Simulation summary

| Formula | Symmetry | Case | Method | Remark | Work function [eV] | experimental value |
|---|---|---|---|---|---|---|
| NbSi2(10-11) slab | P6_422 | outer planes as cut: NbSi/Si/Si2/Si at depths of 0.0/0.5/1.2/1.8 Å | rev-vdW-DF2 | not checked against measurements | 4.23 | NbSi2 (P6222): work function 4.34 eV |
| RuAl | Pm-3m | (5 5 -1) face, unreconstructed, vicinal to (110), lowest-energy edge termination in PBEsol at midway chemical potentials, whose least coordinated atom is Al with 7 neighbours, with 0.5 more Al atoms per period than the crystal and its terraces would have | LDA on rescaled PBEsol geometries | not checked against measurements | 4.92 | - |
| TiN(111), with a full layer of O in the places of the next N | - | - | r2SCAN+rVV10 | an idealized termination | 5.63 | - |
| W-substituted Ta(110) with 25% W in the first atomic layer | - | - | PBEsol | the added element's arrangement is assumed | 4.82 | - |
| IrSi(201) slab | Pnma | outer planes as cut: Ir/IrSi/IrSi/Ir at depths of 0.0/0.2/1.2/1.5 Å, axes: 5.6 × 3.3 × 6.3 Å | rev-vdW-DF2 | not checked against measurements | 4.88 | IrSi (Pnma): work function 5.08 eV (photoemission in UHV) |
| Rh(111) slab | Fm-3m | - | optB88-vdW//rev-vdW-DF2 | not checked against measurements | 5.43 | work function 5.2 eV (single crystal, (111) face) |
| TiSi2 | Fddd | (113) surface, outer planes as cut: Ti/Ti/Si/Si at depths of 0.0/0.6/0.8/1.4 Å, axes: 4.8 × 8.3 × 8.5 Å | rev-vdW-DF2 | not checked against measurements | 3.42 | TiSi2 (Fddd): work function 3.95 eV |
| TiSi | Pnma | (110) surface, outer planes as cut: Ti/Ti/Si/Si at depths of 0.0/0.5/0.9/1.2 Å, axes: 6.5 × 3.6 × 5.0 Å | RPBE//rev-vdW-DF2 | not checked against measurements | 3.30 | - |
| Ni2Si(101) slab | Pnma | outer planes as cut: Si/Ni/Ni/Ni at depths of 0.0/0.2/0.3/0.7 Å, axes: 5.0 × 3.7 × 7.0 Å | RPBE//rev-vdW-DF2 | not checked against measurements | 4.57 | Ni2Si (Pnma): work function 4.9 eV |
| CuAl(110) slab | C2/m | outer planes as cut: Cu/Al/Cu/Al at depths of 0.0/0.2/0.6/1.0 Å, axes: 12.1 × 4.1 × 6.9 Å | RPBE//rev-vdW-DF2 | not checked against measurements | 4.40 | - |
| AuAl2(111) slab | Fm-3m | fluorite-type structure, 17.3 Å slab, relaxed in the 1×1 cell, cut between atomic planes 1.73 Å apart, with Al outermost on both sides | r2SCAN | - | 4.53 | - |
| Mo(523) slab | Im-3m | unreconstructed, vicinal to (211) | PBEsol | not checked against measurements | 4.24 | Mo (bcc, Im-3m): work function 4.3 eV (polycrystal) |
| VAl3 | I4/mmm | (101) surface, outer planes as cut: V/Al/Al/Al at depths of 0.0/0.9/1.7/2.6 Å, axes: 3.8 × 3.8 × 8.3 Å | rev-vdW-DF2 | not checked against measurements | 3.88 | - |
| WAl5 | P6322 | (10-12) surface, outer planes as cut: AlW/Al2/Al2/Al2 at depths of 0.0/0.5/1.0/1.5 Å | RPBE//rev-vdW-DF2 | not checked against measurements | 3.91 | - |
| 2-ML-thick Cu film grown pseudomorphically on Ir(111) | - | - | PBEsol | the added element's arrangement is assumed | 4.60 | - |
| WSi2 | - | (1 1 -1) face, C11b structure, unreconstructed, vicinal to (110), lowest-energy edge termination in PBEsol at midway chemical potentials, whose least coordinated atom is Si with 5 neighbours, with 1 more Si atom per period than the crystal and its terraces would have | LDA on rescaled PBEsol geometries | not checked against measurements | 4.57 | - |
| ScSi | Cmcm | (021) surface, outer planes as cut: Si/Sc/Sc/Si at depths of 0.0/1.1/1.3/2.4 Å, axes: 4.0 × 9.9 × 3.7 Å | r2SCAN+rVV10//rev-vdW-DF2 | not checked against measurements | 4.49 | - |
| MoSi2(211) slab | I4/mmm | outer planes as cut: Mo/Si/Si/Mo at depths of 0.0/0.5/0.9/1.4 Å, axes: 3.2 × 3.2 × 7.9 Å | optB88-vdW//rev-vdW-DF2 | not checked against measurements | 4.00 | MoSi2 (I4/mmm): work function 4.5 eV (approximate mid-value of reported values) |
| Ge-substituted W(110) with 25% Ge in the first atomic layer | - | - | r2SCAN+rVV10 | the added element's arrangement is assumed | 4.72 | - |
| Al3Ti(103) slab | I4/mmm | outer planes as cut: Ti/Al/Al/Al at depths of 0.0/0.6/1.1/1.7 Å, axes: 3.8 × 3.8 × 8.6 Å | RPBE//rev-vdW-DF2 | not checked against measurements | 3.19 | - |
| NiSi2(210) slab | Fm-3m | outer planes as cut: Si2/Ni/Si2/Ni at depths of 0.0/0.6/1.2/1.8 Å | RPBE//rev-vdW-DF2 | not checked against measurements | 4.68 | NiSi2 (Fm-3m): work function 5.03 eV |
| Ru(10-10) slab | P6_3/mmc | unreconstructed, terrace ending in a close pair of planes | LDA on rescaled PBEsol geometries | not checked against measurements | 5.14 | Ru (hcp, P63/mmc): work function 5.14 eV (single crystal, (10-10) face) |
| 2-ML-thick Ru film grown pseudomorphically on Pt(111) | - | - | PBEsol | the added element's arrangement is assumed | 4.82 | - |
| Al(111) slab | Fm-3m | unreconstructed | LDA on rescaled PBEsol geometries | not checked against measurements | 4.21 | work function 4.25 eV (fcc, (111) face) |
| Pb-substituted Co(0001) with 25% Pb in the first atomic layer | - | - | RPBE | the added element's arrangement is assumed | 3.81 | - |
| IrAl | Pm-3m | (100) surface, outer planes as cut: Ir/Al/Ir/Al at depths of 0.0/1.5/3.0/4.5 Å | optB88-vdW//rev-vdW-DF2 | not checked against measurements | 5.17 | - |
| Ti(01-19) slab | P6_3/mmc | unreconstructed, vicinal to (0001) | r2SCAN+rVV10 on rescaled PBEsol geometries | not checked against measurements; run without spin, though a magnetic state lies lower | 4.18 | Ti (hcp, P63/mmc): work function 4.33 eV |
| CoSi2(100) slab | Fm-3m | outer planes as cut: Co/Si2/Co/Si2 at depths of 0.0/1.3/2.7/4.0 Å | r2SCAN+rVV10//rev-vdW-DF2 | not checked against measurements | 3.93 | CoSi2 (Fm-3m): work function 4.4 eV (approximate mid-value of reported values) |
| Cu(100) slab | Fm-3m | unreconstructed | LDA on rescaled PBEsol geometries | not checked against measurements | 4.90 | work function 4.5 eV (single crystal, (100) face) |
| ZrAl3(101) slab | I4/mmm | outer planes as cut: Al/Al/Al/Al at depths of 0.0/0.5/1.0/1.5 Å, number 1 by rising energy of 2 such terminations, which differ deeper down, axes: 4.0 × 4.0 × 17.3 Å | rev-vdW-DF2 | not checked against measurements | 4.73 | ZrAl3 (phase not stated): work function 3.31 eV (1400 K, approximate) |
| Al3Ta(101) slab | I4/mmm | outer planes as cut: Al/Ta/Al/Al at depths of 0.0/0.9/1.8/2.6 Å, axes: 3.8 × 3.8 × 8.6 Å | rev-vdW-DF2 | not checked against measurements | 4.64 | Al3Ta (phase not stated): work function 3 eV (1500 K, approximate) |
| Rh2Si(001) slab | Pnma | outer planes as cut: Rh/Rh/Si/Rh at depths of 0.0/1.0/1.3/2.0 Å, axes: 5.5 × 3.9 × 7.4 Å | rev-vdW-DF2 | not checked against measurements | 4.60 | - |